Calculated properties

rock-salt ScN (space group Fm-3m) by r²SCAN → volume 11.4 Å³ per atom; vs observed: volume = 11.39 Å³/atom (diffraction)
Zn4B6O13 (space group I-43m) by r²SCAN → volume 9.1 Å³ per atom; vs observed: volume = 9.07 Å³/atom (5 K, diffraction)
yttrium carbodiimide (Y₂(CN₂)₃) (space group R3̄c, rhombohedral) by HSE06 → volume 16.2 Å³ per atom
BaSrHfSnO₆ (space group F4̄3m, cubic) by r2SCAN+rVV10 → volume 13.9 Å³ per atom
Ti₄TaC₄ (space group I4/m, tetragonal) by r2SCAN+rVV10 → volume 11.4 Å³ per atom
La4PdCu3 (space group Pmm2) by GGA-PBEsol → volume 24.0 Å³ per atom
Fe5Ir3 (space group Cmmm) by r²SCAN → volume 13.2 Å³ per atom
ScNi₄P₃ (space group Pnma, orthorhombic) by r²SCAN → volume 13.2 Å³ per atom
CoAl3O6 (space group R3) by r2SCAN+U+rVV10 → volume 8.5 Å³ per atom
tetragonal PbTiO3 (space group P4mm) by r2SCAN+rVV10 → volume 12.6 Å³ per atom; vs observed: volume = 12.63 Å³/atom (diffraction)
low-temperature La₂WO₆ by r²SCAN → volume 13.9 Å³ per atom; vs observed: La2WO6 (Pmn21): volume = 15.04 Å³/atom (298 K, diffraction)
trinickel diarsenide (Ni₃As₂) (space group Pm, monoclinic), NSP calculation by r²SCAN → volume 13.5 Å³ per atom